How well do first-principles methods describe cubic SrF2?

### Longitudinal speed of sound
| source | value | notes |
|---|---|---|
| revPBE | 4.89 km/s | calculated |
| PBE | 5.08 km/s | calculated |
| revPBE+D3 | 4.99 km/s | calculated |
| LDA | 5.44 km/s | calculated |
| BEEF-vdW | 4.92 km/s | calculated |
| r2SCAN+D3 | 5.35 km/s | calculated |
| PBE+D3 | 5.13 km/s | calculated |
| r2SCAN+D4 | 5.34 km/s | calculated |
| vdW-DF2 | 5.17 km/s | calculated |
| optB86b-vdW | 5.23 km/s | calculated |
| r²SCAN | 5.32 km/s | calculated |
| revTPSS | 5.2 km/s | calculated |
| PBEsol | 5.244 km/s | calculated |
| SCAN | 5.5 km/s | calculated |
| expt. | 5.249 km/s | fluorite, 298 K, Hill average of single-crystal constants, ultrasonic pulse |
| expt. | 5.21 km/s | fluorite, polycrystal |

### Formation energy
| source | value | notes |
|---|---|---|
| revTPSS | -3.911 eV/atom | calculated |
| LDA | -4.199 eV/atom | calculated |
| HSE06 | -4.081 eV/atom | calculated |
| rVV10 | -4.115 eV/atom | calculated |
| PBE | -3.931 eV/atom | calculated |
| r²SCAN | -4.24 eV/atom | calculated |
| PBE+D2 | -4.07 eV/atom | calculated |
| PET-OMATPES (a learned potential that was trained on r2SCAN), at its own relaxed structure and not DFT's | -4.245 eV/atom | calculated |
| r2SCAN+D4 | -4.267 eV/atom | calculated |
| r2SCANh | -4.273 eV/atom | calculated |
| B3LYP | -4.26 eV/atom | calculated |
| revPBE | -3.807 eV/atom | calculated |
| PBEsol | -3.964 eV/atom | calculated |
| LAK | -4.327 eV/atom | calculated |
| expt. | -1233 kJ/mol, or -4.26 eV/atom | formation enthalpy, cubic |
| expt. | -1216.3 kJ/mol, or -4.202 eV/atom | formation enthalpy, 298 K |
| expt. | -1217 kJ/mol, or -4.204 eV/atom | formation enthalpy, 298.15 K |

### Static dielectric constant
| source | value | notes |
|---|---|---|
| PBE0 | 7.09 | calculated |
| PBEsol | 7.106 | calculated |
| PBE | 7.583 | calculated |
| revPBE | 8.79 | calculated |
| r2SCANh | 6.51 | calculated |
| r2SCAN+rVV10 | 6.4 | calculated |
| r2SCAN0 | 6.34 | calculated |
| r2SCAN+D3 | 6.49 | calculated |
| AM05 | 7.576 | calculated |
| r²SCAN | 6.616 | calculated |
| HSE06 | 7.17 | calculated |
| BLYP | 7.79 | calculated |
| LDA | 6.632 | calculated |
| B3LYP | 7.12 | calculated |
| expt. | 6.5 | fluorite, 298 K |
| expt. | 6.6 | - |
| expt. | 6.465 | 300 K, capacitance at 1 kHz |
| expt. | 6.4647 | fluorite, 298 K |

### Shear modulus
| source | value | notes |
|---|---|---|
| optB88-vdW | 33.7 GPa | calculated |
| MS2 | 36.6 GPa | calculated |
| HSEsol | 36.9 GPa | calculated |
| BLYP | 30.9 GPa | calculated |
| MACE-MPA-0 (machine-learned potential) | 33.86 GPa | calculated |
| PBE0 | 34.7 GPa | calculated |
| PBE | 31.7 GPa | calculated |
| LDA | 37.86 GPa | calculated |
| AM05 | 34.3 GPa | calculated |
| PBEsol+D3(BJ) | 38.5 GPa | calculated |
| r²SCAN | 36 GPa | calculated |
| vdW-DF3-opt2 | 34.7 GPa | calculated |
| PBEsol | 34.46 GPa | calculated |
| HSE06 | 34.5 GPa | calculated |
| expt. | 34.5 GPa | - |
| expt. | 34.6 GPa | fluorite, single crystal |

### Melting point
| source | value | notes |
|---|---|---|
| PET-MAD, by thermodynamic integration, by a universal potential | 1713 K | calculated |
| expt. | 1750 K | calorimetry |
| expt. | 1473 °C, or 1746 K | - |
| expt. | 1450 °C, or 1723 K | cubic |

### Transverse speed of sound
| source | value | notes |
|---|---|---|
| PBEsol | 2.815 km/s | calculated |
| PBE | 2.77 km/s | calculated |
| LAK | 3.02 km/s | calculated |
| MS2 | 2.92 km/s | calculated |
| rVV10 | 2.81 km/s | calculated |
| optB86b-vdW | 2.83 km/s | calculated |
| r2SCAN+D3 | 2.88 km/s | calculated |
| LDA | 2.871 km/s | calculated |
| r²SCAN | 2.88 km/s | calculated |
| vdW-DF3-opt2 | 2.84 km/s | calculated |
| vdW-DF-cx | 2.83 km/s | calculated |
| optB88-vdW | 2.82 km/s | calculated |
| BEEF-vdW | 2.72 km/s | calculated |
| PET-OMAD-S (machine-learned potential) | 2.848 km/s | calculated |
| expt. | 2.84 km/s | fluorite, polycrystal |
| expt. | 2.856 km/s | fluorite, 295 K, Hill average of single-crystal constants, ultrasonic pulse |

### C44
| source | value | notes |
|---|---|---|
| PBE | 28 GPa | calculated |
| optB88-vdW | 30.51 GPa | calculated |
| revTPSS | 33.6 GPa | calculated |
| rev-vdW-DF2 | 31.3 GPa | calculated |
| LDA | 35.9 GPa | calculated |
| MS2 | 34.3 GPa | calculated |
| optB86b-vdW | 31.4 GPa | calculated |
| AM05 | 31.1 GPa | calculated |
| PBEsol | 31.77 GPa | calculated |
| HSE06 | 31 GPa | calculated |
| SCAN | 35.7 GPa | calculated |
| PBE0 | 31.3 GPa | calculated |
| r²SCAN | 32.9 GPa | calculated |
| vdW-DF2 | 28.2 GPa | calculated |
| expt. | 31.9 GPa | 298 K, ultrasonic pulse superposition |
| expt. | 31.7 GPa | - |

### C12
| source | value | notes |
|---|---|---|
| optB88-vdW | 45.1 GPa | calculated |
| r²SCAN | 47.9 GPa | calculated |
| LDA | 58.22 GPa | calculated |
| HSE06 | 42.6 GPa | calculated |
| LAK | 52.2 GPa | calculated |
| HSEsol | 49 GPa | calculated |
| AM05 | 41.8 GPa | calculated |
| MACE-MPA-0 (machine-learned potential) | 36.7 GPa | calculated |
| vdW-DF-cx | 44.1 GPa | calculated |
| rev-vdW-DF2 | 44.8 GPa | calculated |
| PBE | 39.1 GPa | calculated |
| rVV10 | 47.8 GPa | calculated |
| MS2 | 48 GPa | calculated |
| PBE0 | 43 GPa | calculated |
| expt. | 44.6 GPa | at room temperature, on a single crystal |

### Cohesive energy
| source | value | notes |
|---|---|---|
| RPA, on the r2SCAN structure | 5.19 eV/atom | calculated |
| AFQMC on cohesion (with the RPA's size correction) | 5.37 eV/atom | calculated |
| r²SCAN | 5.42 eV/atom | calculated |
| diffusion Monte Carlo on cohesion (with LDA's fixed nodes) | 5.41 eV/atom | calculated |
| diffusion Monte Carlo, on the r2SCAN structure | 5.42 eV/atom | calculated |
| the RPA on formation and cohesion (on r2SCAN's orbitals) | 5.19 eV/atom | calculated |
| AFQMC | 5.374 eV/atom | calculated |
| AFQMC, on the r2SCAN structure | 5.37 eV/atom | calculated |
| r2SCAN+rVV10 | 5.52 eV/atom | calculated |
| PBE | 5.24 eV/atom | calculated |
| expt. | 367.1 kcal/mol, or 5.306 eV per atom | - |
| expt. | 5.28 eV per atom | heats of formation |
| expt. | 368.3 kcal/mol, or 5.324 eV per atom | - |
| expt. | 5.29 eV per atom | fluorite |

### Electronic dielectric constant
| source | value | notes |
|---|---|---|
| BLYP | 2.18 | calculated |
| r2SCAN0 | 2.06 | calculated |
| PBE0 | 2.09 | calculated |
| r2SCAN, on the r2SCAN+rVV10 structure | 2.17 | calculated |
| HSE06 | 2.09 | calculated |
| PBE | 2.216 | calculated |
| RPBE | 2.16 | calculated |
| r2SCAN, on the r2SCAN+D4 structure | 2.16 | calculated |
| r2SCANh | 2.12 | calculated |
| LDA | 2.328 | calculated |
| r²SCAN | 2.16 | calculated |
| B3LYP | 2.08 | calculated |
| PBEsol | 2.28 | calculated |
| revPBE | 2.17 | calculated |
| expt. | 2.07 | on a single crystal |
| expt. | 2.08 | square of refractive index, labelled sodium D line |